Crystal & Symmetry & System & Theory & Remark & Result & experiment \\
\hline
KB3O5 & P21/c & - & r2SCAN+D3 & - & cell volume per atom 11.8 Å^3/atom & - \\
hexagonal VB$_{2}$ & - & - & DFT-r2SCAN & - & a-axis lattice constant 2.989 Å; cell parameter along the c axis 3.020 Å & a = 2.998 Å \\
A15 V$_{3}$Ga & Pm$\bar{3}$n & - & vdW-DF-cx & - & heat of formation -0.20 eV atom⁻¹ & - \\
V$_{4}$O$_{7}$ & P$\bar{1}$ & - & revPBE & - & longitudinal wave velocity v$_{l}$ 8.08 km s⁻¹; transverse sound speed c$_{T}$ 4.26 km s⁻¹; T$_{D}$ 647 K & Debye temperature = 729 K \\
KYbSiS$_{4}$ & P2$_{1}$ & - & DFT-PBEsol & - & cell volume per atom 23.8 Å^3/atom & volume = 24.10 Å³/atom (298 K, diffraction) \\
trigonal Mg$_{3}$Sb$_{2}$ & - & - & BEEF-vdW, with its ensemble's spread & - & heat of formation -0.35 eV atom⁻¹ & formation enthalpy = -0.6219 eV/atom (hexagonal, 298 K) \\
yttrium gallium garnet (Y$_{3}$Ga$_{5}$O$_{12}$) & - & - & vdW-DF2 & - & incompressibility 141 GPa & bulk modulus = 175 GPa (garnet, single crystal, from measured elastic constants, Brillouin scattering) \\
2H graphite (C) & - & - & vdW-DF3-opt2 & - & cell volume per atom 8.7 Å^3/atom & volume = 8.82 Å³/atom (diffraction) \\
RbBO$_{2}$ & R$\bar{3}$c & - & DFT (LDA) & - & cell volume per atom 14.9 Å^3/atom & volume = 16.12 Å³/atom (293 K, diffraction) \\
Heusler Ni$_{2}$HfGa & - & - & r2SCAN+rVV10 & - & cohesive energy 5.45 eV atom⁻¹ & - \\
perovskite TbMnO$_{3}$ & - & - & BLYP & of the electrons alone, at long wavelengths & refractive index n 2.70; birefringence 0.185 & - \\
Na$_{2}$In$_{2}$SiS$_{6}$ & Cc & - & BLYP & - & calculated VBM–CBM gap 2.00 eV & band gap = 3.27 eV (monoclinic) \\
calomel (HgCl) & - & geometry: r2SCAN-rVV10 & G₀W₀@r2SCAN, plus r2SCAN's shift by spin-orbit coupling & - & calculated E$_{g}$^dir 4.57 eV & - \\
SiI$_{4}$ & Pa$\bar{3}$ & - & revPBE+D3 & - & a-axis lattice constant 11.660 Å & a = 12.01 Å (cubic) \\
La4InSbS9 & P41212 & - & DFT-r2SCAN & - & cohesive energy 5.03 eV atom⁻¹ & - \\
lacunar spinel GaMo$_{4}$S$_{8}$ & F$\bar{4}$3m & - & HSEsol & - & cell volume per atom 17.3 Å^3/atom & volume = 17.77 Å³/atom (diffraction) \\
C14 HfAl$_{2}$ & P6$_{3}$/mmc & - & DFT-PBE & - & cell volume per atom 17.4 Å^3/atom & - \\
Bi4Si3O12 & I-43d & - & r2SCAN+D3 & - & heat of formation -2.21 eV atom⁻¹ & - \\
rutile MgF$_{2}$ & P4$_{2}$/mnm & - & PBE+D3 & of the electrons alone, at long wavelengths & refractive index n 1.42; birefringence 0.0137 & refractive index = 1.39 (at 500 nm, wavelength approximate), size of the birefringence = 0.012 (single crystal, green light, optically positive) \\
L12-ordered Fe$_{3}$Pt & - & - & DFT-HSE06 & - & magnetic moment per atom 2.46 μB/atom & saturation moment per atom = 2.2 μB (Cu3Au (L1_2) type, ordered, extrapolated to 0 K, magnetization) \\
Ti3GeC2 & P63/mmc & - & optB86b-vdW & - & incompressibility 185 GPa & bulk modulus = 197 GPa (powder, diamond-anvil X-ray diffraction) \\
BeSO$_{4}$ & I$\bar{4}$ & - & DFT-HSE06 & - & a-axis lattice constant 4.569 Å; cell parameter along the c axis 6.915 Å & a = 4.493, c = 6.894 Å (tetragonal) \\
Zn$_{2}$Mo$_{3}$O$_{8}$ & P6$_{3}$mc & - & DFT-PBE & - & a-axis lattice constant 5.811 Å; cell parameter along the c axis 10.073 Å & a = 5.776 Å (synchrotron powder diffraction) \\
Ti4Ni2O & Fd-3m & - & vdW-DF2 & - & cell volume per atom 13.7 Å^3/atom & volume = 12.98 Å³/atom (diffraction) \\